Computed values

Formula & Space group & Case & Theory & Remark & Result & measured \\
\hline
ScInGa2O6 & R3 & - & MACE-MPA-0 (machine-learned potential) & without LO-TO splitting & highest phonon wavenumber at q = 0 (without LO–TO splitting) 613 cm-1 & - \\
GaZn4AuOs2 & R-3m & - & PBE & - & volume per atom 15 Å³ per atom & - \\
WMoO6 & - & sheet & PBE & - & lattice parameter along the a axis 3.715 Å; lattice parameter b 3.849 Å; mean NN distance 1.784 Å; thickness excluding van der Waals radii 6.456 Å; shortest center-to-vertex distance in the O coordination polyhedron 1.678 Å; d_max from O to its first coordination shell 2.042 Å & - \\
Ni6Pt2GeSi7 & Pm & under 15 GPa pressure & PBE & - & d_max from Ni to its first coordination shell 2.778 Å; volumetric change -7.379 % & - \\
ZnCdSb4 & F222 & - & PET-OMat-S (machine-learned potential) & - & bulk modulus K 30 GPa & - \\
MnP-type nickel germanide & - & - & r2SCAN & - & mean density of states in a window of roughly ±0.4 eV centred on EF 0.291 states/eV per atom & - \\
MoTiN2 & Pmm2 & (100) plane strained biaxially by +1% & PBEsol & - & d_max from N to its first coordination shell 2.163 Å; εzz (z normal to the (100) plane) -0.336 % & - \\
ReMo3S8 & Imm2 & - & PBEsol & - & mean density of states in a window of roughly ±0.4 eV centred on EF 0.240 states/eV per atom & - \\
Ni3FeB4 & Cm & +0.75% shear, axes [010] and [001] & PBEsol & - & magnetization M 0.1 μB per atom & - \\
MoWGeSi3 & Amm2 & uniaxial strain ∥ [100]: +3% & PBE & - & lattice parameter along the a axis 4.742 Å; lattice parameter b 4.586 Å; c-axis length 7.934 Å; calculated density 8.405 g/cm^3; mean NN distance 2.613 Å; shortest center-to-vertex distance in the Mo coordination polyhedron 2.640 Å & - \\
Ga6AlSb7 & Imm2 & at 3 GPa & r2SCAN & - & hole effective mass (harmonic mean over directions) 0.108 m₀ & - \\
NiPtSi2 & Pm & - & PBEsol & - & volume per atom 13 Å³ per atom & - \\
NiFe2 & Fd-3m & - & WC & - & mean density of states in a window of roughly ±0.2 eV centred on EF 0.873 states/eV per atom; DOS spin polarization near EF -32.55 %; largest on-site spin moment 1.944 μ_B & - \\
zincblende cadmium telluride & - & (001) plane strained biaxially by +2.4% & bond-order (force field) & - & volume per atom 35 Å³ per atom & unstrained CdTe (F-43m): volume 34.01 Å³/atom (diffraction) \\
VZrHf2Se8 & P-3m1 & (0001) plane strained biaxially by +2% & LDA & - & calculated E_gap 0.0 eV & - \\
SnSi2C3 & P3m1 & - & WC & - & electron effective mass 0.31 m₀ & - \\
AlGa5P6 & P3m1 & - & PBEsol & - & hole effective mass (harmonic mean over directions) 0.229 m₀ & - \\
tungsten ditelluride & Pa-3 & - & WC & doubtful: it includes the strain energy of another functional's geometry & formation energy 0.4 eV/atom & WTe2 (Pmn21): formation enthalpy -38 kJ/mol (single crystal, 298.15 K, fluorine combustion calorimetry) \\
CaSn3O4 & - & sheet, on the lattice of PbSn3O4 & rVV10 & - & calculated minimum direct band gap 1.545 eV & - \\
HgCdS2 & P3m1 & - & PBEsol & - & elastic stiffness coefficient c33 93.99 GPa; elastic stiffness coefficient c44 13.96 GPa; Poisson's ratio (Hill) 0.377; polycrystalline longitudinal sound velocity 3.645 km s⁻¹; speed of sound (shear waves, polycrystal) 1.622 km s⁻¹; θD from the mean sound velocity 186.0 K & - \\
Rb4HCl3 & P4/mmm & - & PBE & - & calculated minimum direct band gap 3.535 eV & - \\
Al3Hf3C5 & P63/mmc & - & SevenNet-l3i5 (machine-learned potential) & - & formation energy -0.7 eV/atom & - \\
Nb4CO3 & Pmmm & - & PBE & - & calculated E_gap 0.0 eV & - \\
VWO4 & Cmmm & - & PBE & - & lattice parameter along the a axis 6.645 Å; lattice parameter b 6.853 Å; c-axis length 2.862 Å; calculated density 7.615 g/cm^3; mean NN distance 1.966 Å & - \\